ordered Zn0.25Cd0.75P2 (space group P1, No. 1)
functional: r2SCAN
hole effective mass mh* harmonically averaged over directions: 0.582 mₑ
maximum zone-centre phonon frequency ω_max of the modelled cell: 469.1 cm-1
E_mix (ref. CdP2 and ZnP2, both Pna21): 11.22 meV atom⁻¹

PbSi6C7 (space group R3m)
functional: PET-OMAD-S (machine-learned potential)
volume per atom: 11 Å^3/atom

zincblende CdS (space group F-43m, No. 216), +2% equibiaxial strain in (111)
functional: Stillinger-Weber (force field)
volume per atom: 26 Å^3/atom
measured: unstrained CdS (F-43m): volume 24.81 Å³/atom (diffraction)

Pt6CuSb (space group Fm-3m)
functional: PET-OMat-S (machine-learned potential)
Voigt–Reuss–Hill shear modulus: 43.74 GPa
modulus of elasticity (Hill average): 122.2 GPa
elastic stiffness coefficient c11: 229.0 GPa
elastic stiffness coefficient c12: 183.0 GPa
elastic stiffness coefficient c44: 67.16 GPa
Hill-averaged Poisson ratio: 0.397

Ni4HgSb (space group C2/m, No. 12)
functional: HSE06
volume per atom: 14 Å^3/atom

Sc2InAlN4 (space group Cmmm)
functional: r2SCAN0
theoretical band-gap energy: 3.1 eV

BaAu2Ga2 (space group I4/mmm, No. 139)
functional: PET-OMat-S (machine-learned potential)
elastic stiffness coefficient c44: 23.49 GPa
Hill-averaged Poisson ratio: 0.370
longitudinal wave velocity of the polycrystalline aggregate: 2.879 km/s
transverse elastic wave velocity in the polycrystal: 1.308 km/s
ΘD (elastic): 152.2 K

TaNbW2C2 (space group Pm)
functional: PBEsol+DMFT
largest lasting magnetic moment of any d shell in the paramagnetic regime: 0.000 Bohr magnetons
maximum instantaneous local moment of a d shell: 1.681 Bohr magnetons
quasiparticle mass renormalization: 1.018

Na2CdSnO4 (space group I-4)
functional: r2SCAN
remark: doubtful
hole effective mass mh* harmonically averaged over directions: 1.306 mₑ

Ba2SrInO (space group P4/mmm)
functional: PBEsol
bulk resistivity × MFP, basal plane: 23.79 10⁻¹⁶ Ω m²
ρ × λ parallel to the c axis: 17.96 10⁻¹⁶ Ω m²
Hill-averaged Poisson ratio: 0.256
longitudinal wave velocity of the polycrystalline aggregate: 3.529 km/s
transverse elastic wave velocity in the polycrystal: 2.021 km/s
ΘD (elastic): 214.4 K

BaMgAu2Si2 (space group P-3m1, No. 164)
functional: MGGAC
near-Fermi-level density of states (DOS, window half-width ≈ 0.2 eV): 0.402 states/eV per atom

Ba2SrNAs (space group P4/mmm, No. 123)
functional: HSE06
theoretical smallest direct gap: 0.386 eV
hole effective mass mh* harmonically averaged over directions: 0.348 mₑ

HfTaNbMo3 (space group Cmm2, No. 35)
functional: r2SCAN
ΔHf: 0.0 eV per atom

Cu2MnGeSe3Te (space group Cm, No. 8)
functional: HSE06
largest atomic spin magnetic moment: 4.553 Bohr magnetons

CaPdH6 (space group R-3m, No. 166)
functional: PBEsol
remark: without LO-TO splitting
highest optical phonon frequency at Γ: 1972 cm-1

ordered Mg0.25Cd0.75Te (space group R3m, No. 160)
functional: HSE06
theoretical band-gap energy: 1.8 eV

BaLa2Pt (space group R3m, No. 160), in the BaLa2Co lattice
functional: r2SCAN
lowest Γ-point phonon frequency excluding acoustic modes (imaginary reported as negative): 25.50 cm-1

alpha-quartz GeO2 (space group P3121, No. 152), +6.75% shear, axes [1-100] and [11-20]
functional: PBEsol
ε(0): 6
measured: unstrained GeO2 (phase not stated): static permittivity 7.44 (in the basal plane, 298 K, infrared)

LaGa4 (space group I4/mmm)
functional: PBEsol
lowest Γ-point phonon frequency excluding acoustic modes (imaginary reported as negative): 59.45 cm-1
ρph(300 K) in the ab plane: 18.52 micro-ohm cm
c-axis ρe-ph at 300 K: 52.08 micro-ohm cm
λ: 0.483
300 K electron mean free path: 7.199 nm

YGa4AlAs6 (space group P3m1, No. 156)
functional: HSE06
theoretical smallest direct gap: 1.259 eV

SrAgP (space group P63/mmc, No. 194), in the BaAgP lattice
functional: r2SCAN
mean distance to the closest neighbouring atom: 2.876 Å
average distance from the Sr site to its 12 nearest neighbors: 3.429 Å

Hf2ZnNi3Al2 (space group P-4m2, No. 115)
functional: HSE06
theoretical band-gap energy: 0.0 eV

YPtZnAl2 (space group I4mm)
functional: r2SCAN
ΔHf: -0.9 eV per atom

Zn2Ga2Sn2Sb5P (space group C2, No. 5)
functional: r2SCAN
lowest Γ-point phonon frequency excluding acoustic modes (imaginary reported as negative): 44.27 cm-1